With DFT (PBE), we obtain for InGaAl2Sb4 in P1 (Cm order with 54% unlike pairs) an a of 4.472 angstrom, a length of lattice vector b of 7.739 angstrom, a c-axis length of 7.752 angstrom, a density of 4.762 g/cc and a ⟨dNN⟩ of 2.709 angstrom. With PET-OMAD-S (machine-learned potential), we obtain for InGaPAs in P3m1, no. 156 ((0001) plane strained biaxially by +2.4%) (remark: without LO-TO splitting) a highest Γ-point phonon frequency of 305 1/cm. With DFT (PBEsol), we obtain for TaVP2 in P4/mmm, no. 123 (remark: not the ground state) a ΔHf of -0.49 eV/atom. Calculations on SnGeO4 in Cmmm, no. 65 with DFT (PBE) yield a lowest zone-center optical phonon frequency (negative if imaginary) of 120.5 1/cm. With DFT (r2SCAN), we obtain for MgLaYO4 in I4mm an a of 3.828 angstrom, a c-axis length of 12.17 angstrom, a density of 5.884 g/cc and a ⟨dNN⟩ of 2.072 angstrom. With DFT (PBEsol), we obtain for TiSiC2 in Cm, no. 8 (Pm chemical order, 50% hetero-pairs) a relative energy vs. R3m ordering of 0.000 meV per atom. With PET-OMat-S (machine-learned potential), we obtain for SnSi5C6 in P3m1, no. 156 (at 1.5 GPa) a mean atomic volume of 11.3 Å3/atom. With PET-OMat-S (machine-learned potential), we obtain for Na2ZnBr4 in Pnma, no. 62 ((001) plane strained biaxially by +0.8%) a mean atomic volume of 31.7 Å3/atom. As measured, unstrained Na2ZnBr4 (Pnma) has a volume of 29.81 Å³/atom (diffraction). With PBE+U, we obtain for MoCr3O8 in P2/m, no. 10 a N(E) within ~0.4 eV of EF of 0.222 states/eV per atom, a degree of spin polarisation around EF of 73.32 % and a largest local spin magnetic moment μ_spin of 2.692 μ_B. Calculations on NaSb in P6_3/mmc, no. 194 (initialized in the wurtzite phase) with DFT (LDA) (remark: doubtful) yield a mean Fermi velocity ⟨vF⟩ of 3.447 10⁵ m/s. With DFT (LDA), we obtain for Al2NP in P3m1, no. 156 a G_VRH of 57.94 GPa, an aggregate Young's modulus Y (VRH) of 150.0 GPa, a C11 of 194.5 GPa, a C12 of 81.76 GPa, a C13 of 72.35 GPa and a C33 of 259.5 GPa. Calculations on Ca3WO6 in P21/c with HSE06@PBE yield a calculated VBM–CBM gap of 4.98 eV. Experiment gives Ca3WO6 (P21/c) a band gap of 3.6 eV (powder, diffuse reflectance). With MACE-MPA-0 (machine-learned potential), we obtain for L12 FeCu3 (remark: not the ground state) a mean atomic volume of 12.2 Å3/atom. Calculations on MgSnN2 in R3m (on the lattice of MgGeN2) with PBEsol0 yield a calculated direct band gap of 1.965 eV. When unstrained MgSnN2 (alloy, Fm-3m) is measured, the band gap is 2.3 eV. Calculations on Ru4GeSi3 in R3, no. 146 with PET-OMat-S (machine-learned potential) yield a lowest zone-center optical phonon frequency (negative if imaginary) of 135.5 1/cm. With DFT (PBEsol), we obtain for CsKY2Cd2N4 in I-42m, no. 121 ((001) plane strained biaxially by -1.6%) a harmonic mean of the directional hole effective masses of 1.476 m0, an E(ε) − E(0) of 5.971 meV per atom and an average in-plane normal stress (+ tensile, − compressive) of -2.613 GPa. With DFT (PBEsol), we obtain for IrNi3Si4 in Pm, no. 6 a mean atomic volume of 12.5 Å3/atom. Calculations on Pb5SSe4 in Immm, no. 71 with DFT (LDA) yield a calculated VBM–CBM gap of 0.32 eV. Calculations on BaSrTi2O6 in Pm with PBE0+D3(BJ)-ATM yield a calculated VBM–CBM gap of 4.51 eV. In the lab, Ba0.5Sr0.5TiO3 (alloy, Pm-3m) shows an optical gap of 3.2 eV (film, spin-coated at 8000 rpm on Si, annealed at 850 C, Tauc plot from reflectance). Calculations on cubic tantalum carbide with r2SCAN+SOC yield a mean atomic volume of 11.1 Å3/atom. Experimentally, it has a volume of 11.04 Å³/atom (diffraction). Calculations on BaSrHfZrO6 in R-3m, no. 166 (uniaxial strain ε = -2% along [1-100]) with PET-MAD-S 1.6 (machine-learned potential) yield a mean atomic volume of 14.3 Å3/atom. Calculations on H2ZrTeO6 in R-3, no. 148 (at 4 GPa) with DFT (r2SCAN) yield a volumetric change of -1.722 %. With r2SCAN+D3(BJ), we obtain for indium fluoride in P-3m1, no. 164 (at 12 GPa) a calculated direct band gap of 5.171 eV. Measurements on InF3 (R-3c) at ambient pressure find a band gap of 8.2 eV. Calculations on GeSi2N4 in P2_1/m, no. 11 (uniaxial strain ε = +2% along [010]) with GLLB-SC yield a calculated direct band gap of 5.716 eV.